[HSE06@PBE] Ge1 Si7 [P-4m2]: calculated electronic band gap = 1.08 eV
[DFT-PBE] CdZn3O4 [Pm]: calculated electronic band gap = 0.42 eV; vs measured: CdZn3O4 (alloy, P63mc): band gap = 2.46 eV (film, near-band-edge luminescence)
[DFT (r2SCAN)] SrLaCuO4 [I4mm], +3% biaxial strain in the (001) plane, other dimensions held: calculated electronic band gap = 0.00 eV
[hybrid DFT (HSE06)] Ga2 N5 Sc3 [Immm]: calculated electronic band gap = 2.13 eV
[DFT (LDA)] cubic perovskite LaScO3 [Pm-3m]: calculated electronic band gap = 2.59 eV; vs measured: LaScO3 (Pnma): band gap = 6.0 eV (onset of optical conductivity)
[DFT-PBE] Ba2YTaO6 [Fm-3m]: calculated electronic band gap = 3.53 eV; vs measured: band gap = 4.6 eV (powder, diffuse reflectance)
[HSE06@PBE] Ge2 N8 Si3 Sn1 [C2/m], +2.4% uniaxial strain along [100]: calculated electronic band gap = 2.26 eV
[HSE06@PBE] Al1 Ga3 O6 [Cm]: calculated electronic band gap = 4.19 eV; vs measured: Al0.5Ga1.5O3 (alloy, monoclinic beta, C2/m): band gap = 5.15 eV (film, XPS energy loss onset)
[optB88-vdW] Ga2 S1 Te1 [Ima2]: calculated electronic band gap = 0.00 eV
[HSE06@PBE] Al1 B2 N2 P1 [P3m1]: calculated electronic band gap = 1.67 eV
[HSE06@PBE] Al1 In1 Sb2 [R3m], at 1 GPa: calculated electronic band gap = 0.93 eV
[RPBE] PbHfO3 (lead hafnate) [Pm-3m], on the lattice of PbTiO3: calculated electronic band gap = 2.57 eV; vs measured: unstrained PbHfO3 (perovskite, Pbam): band gap = 3.4 eV (optical measurement)
[hybrid DFT (HSE06)] Al1 Cs1 O4 Si1 [Pna2_1]: calculated electronic band gap = 6.50 eV
[DFT-PBEsol] Ge2 N4 Si1 [I-42d], -0.5% biaxial strain in the (001) plane: calculated electronic band gap = 2.67 eV
[PBEsol+D3(BJ)] MgCd2Zn3O6 [Cm], at 15 GPa: calculated electronic band gap = 0.52 eV
[PBE0] Ga1 O6 Sc3 [R3], at 12 GPa: calculated electronic band gap = 7.26 eV
[DFT (r2SCAN)] Al1 In3 N4 [Pm], +2% uniaxial strain along [100]: calculated electronic band gap = 0.62 eV
[optB86b-vdW] WS2, sheet: calculated electronic band gap = 0.00 eV
[DFT-PBEsol] N2 Nb1 Ru1 [P4/mmm], at 6 GPa: calculated electronic band gap = 0.00 eV
[MS2] NbPtS4 [C2/m], at 1.5 GPa: calculated electronic band gap = 0.00 eV
[HSE06@PBE] rutile tin dioxide [P4_2/mnm]: calculated electronic band gap = 2.70 eV; vs measured: band gap = 3.5 eV (n-type electrode)
[revPBE] Ge3 S1 Se1 Te1 [Imm2]: calculated electronic band gap = 0.21 eV
[GW (G0W0 from LDA)] antifluorite potassium telluride, +1% biaxial strain in the (110) plane: calculated electronic band gap = 3.43 eV
[r2SCAN+rVV10] NbTiS4 [P-6m2], +2.25% shear strain between [11-20] and [1-100]: calculated electronic band gap = 0.00 eV
[PBE0] Ni1 Rb2 Te2 [Immm]: calculated electronic band gap = 1.99 eV
[AM05] Nb2Si3C5 [R3m]: calculated electronic band gap = 0.00 eV
[DFT-PBEsol] O4 Ru3 [Fd-3m], on the lattice of Fe3O4: calculated electronic band gap = 0.00 eV
[DFT-PBEsol] Hf2 O8 Si1 Zr1 [Pmm2]: calculated electronic band gap = 1.73 eV
[DFT-PBEsol] ZrGe3Si2N8 [C2], +3% biaxial strain in the (001) plane: calculated electronic band gap = 1.61 eV
[revTPSS] Bi1 S1 Sb1 Zn1 [P4/nmm], at 3 GPa: calculated electronic band gap = 0.00 eV
[HSE03] S4 Se2 Sn2 Ti1 [P3m1], +2.25% shear strain between [1-100] and [0001]: calculated electronic band gap = 0.70 eV
[TPSS] Pd1 Pt1 Si2 [Pmn2_1], -2% biaxial strain in the (001) plane: calculated electronic band gap = 0.00 eV